Calculated properties

According to HSE06+D3, carbonyl sulphide (COS) (space group No. 160) has a lattice constant a of 6.354 Å, a lattice constant c of 5.883 Å, a density of 1.454 g/cm³ and a mean distance to the nearest neighbour of 1.290 Å. Experiment gives it a = 6.21, c = 5.87 Å (F0_2, below 135 K).
According to PBEsol, Sc2Fe2CoAl (space group C2/m) (-1% biaxial strain in the (100) plane) has a lattice constant a of 8.601 Å, a lattice constant b of 4.868 Å, a lattice constant c of 4.852 Å, a density of 5.677 g/cm³, a mean distance to the nearest neighbour of 2.560 Å and a shortest distance from Co to its first shell of neighbours of 2.426 Å.
According to HSE06+D3, osmium(IV) chloride (OsCl4) (space group No. 65) has a lattice constant a of 8.071 Å, a lattice constant b of 8.720 Å, a lattice constant c of 3.585 Å, a density of 4.370 g/cm³, a mean distance to the nearest neighbour of 2.301 Å and a shortest distance from Cl to its first shell of neighbours of 2.252 Å. Experimentally, OsCl4 (Cmmm) has a = 7.929, b = 8.326, c = 3.56 Å (experimental cell quoted from Inorg. Chem. 16, on the paper's own axes). Experimentally, OsCl4 (phase not stated) has a density of 4.38 g/cm³ (293 K).
At the r2SCAN level, Ga2Pt4ZrMg (space group No. 38) (under biaxial strain of +2% in the (001) plane) shows a lattice constant a of 7.331 Å, a lattice constant b of 3.480 Å, a lattice constant c of 10.48 Å, a density of 12.86 g/cm³, a mean distance to the nearest neighbour of 2.634 Å and a shortest distance from Zr to its first shell of neighbours of 2.888 Å.
According to r2SCAN, In4NSb3 (space group No. 160) (under 1.5 GPa) has a lattice constant a of 4.326 Å, a lattice constant c of 43.17 Å, a density of 5.971 g/cm³, a mean distance to the nearest neighbour of 2.567 Å, a shortest distance from Sb to its first shell of neighbours of 2.737 Å and a longest distance from Sb to its first shell of neighbours of 2.830 Å.
At the r2SCAN level, AuCu5Mg8Ge2 (space group No. 12) (under 4 GPa) shows a lattice constant a of 14.82 Å, a lattice constant b of 4.413 Å, a lattice constant c of 7.663 Å, a density of 5.740 g/cm³, a mean distance to the nearest neighbour of 2.671 Å and a shortest distance from Au to its first shell of neighbours of 2.716 Å.
According to r2SCAN, Bi4Sr4K2RbCs (space group No. 107) (under biaxial strain of -1.6% in the (001) plane) has a lattice constant a of 7.986 Å, a lattice constant c of 17.68 Å, a density of 4.368 g/cm³, a mean distance to the nearest neighbour of 3.475 Å, a shortest distance from K to its first shell of neighbours of 3.661 Å and a longest distance from K to its first shell of neighbours of 3.661 Å.
At the r2SCAN level, Si5C2Ge3 (space group R3m) shows a lattice constant a of 3.579 Å, a lattice constant c of 44.80 Å, a density of 3.833 g/cm³ and a mean distance to the nearest neighbour of 2.103 Å.
At the PBEsol level, H2CdF4 (space group No. 12) (under 2.5 GPa) shows a lattice constant a of 9.630 Å, a lattice constant b of 3.863 Å, a lattice constant c of 3.850 Å, a density of 4.527 g/cm³, a mean distance to the nearest neighbour of 1.303 Å and a shortest distance from Cd to its first shell of neighbours of 2.285 Å.
According to PBEsol, Zn4CdMgS2Se4 (space group No. 1) has a lattice constant a of 6.935 Å, a lattice constant b of 6.935 Å, a lattice constant c of 6.939 Å, a density of 4.748 g/cm³ and a mean distance to the nearest neighbour of 2.393 Å.
According to HSE06, scandium sesquitelluride (Sc2Te3) (space group No. 70) has a lattice constant a of 8.304 Å, a lattice constant b of 11.71 Å, a lattice constant c of 24.78 Å, a density of 5.212 g/cm³, a mean distance to the nearest neighbour of 2.904 Å and a shortest distance from Te to its first shell of neighbours of 2.900 Å. Experiment gives it a = 8.222, b = 11.629, c = 24.608 Å (298 K, diffraction, on the paper's own axes). Experiment gives Sc2Te3 (hexagonal) a density of 5.29 g/cm³ (298 K).
According to r2SCAN, CuSb (space group No. 11) (under 4 GPa) has a lattice constant a of 3.797 Å, a lattice constant b of 3.894 Å, a lattice constant c of 5.207 Å, a density of 8.573 g/cm³, a mean distance to the nearest neighbour of 2.604 Å and a shortest distance from Sb to its first shell of neighbours of 2.692 Å.
According to r2SCAN+D3(BJ), C8H6N2O2Te4 (space group P-1) (+1% biaxial strain in the (010) plane) has a lattice constant a of 4.229 Å, a lattice constant b of 6.805 Å, a lattice constant c of 11.80 Å, a density of 3.432 g/cm³, a mean distance to the nearest neighbour of 1.364 Å and a shortest distance from H to its first shell of neighbours of 1.086 Å.
At the r2SCAN level, Ni3CoSiGe (space group No. 156) (under 9 GPa) shows a lattice constant a of 3.862 Å, a lattice constant c of 4.910 Å, a density of 8.792 g/cm³, a mean distance to the nearest neighbour of 2.296 Å, a shortest distance from Co to its first shell of neighbours of 2.414 Å and a longest distance from Co to its first shell of neighbours of 2.598 Å.
At the r2SCAN level, paramontroseite vanadium(IV) oxide (under biaxial strain of -0.8% in the (010) plane) shows a lattice constant a of 9.207 Å, a lattice constant b of 2.839 Å, a lattice constant c of 4.769 Å, a density of 4.419 g/cm³, a mean distance to the nearest neighbour of 1.840 Å and a shortest distance from O to its first shell of neighbours of 1.826 Å. When VO2 (Pnma) is measured, a = 9.39, b = 2.93, c = 4.89 Å (diffraction, on the paper's own axes). When unstrained VO2 (paramontroseite, orthorhombic, Pnma) is measured, the density is 4 g/cm³.
At the r2SCAN level, Rh8Mo (space group No. 139) shows a lattice constant a of 8.106 Å, a lattice constant c of 3.817 Å, a density of 12.17 g/cm³ and a mean distance to the nearest neighbour of 2.664 Å.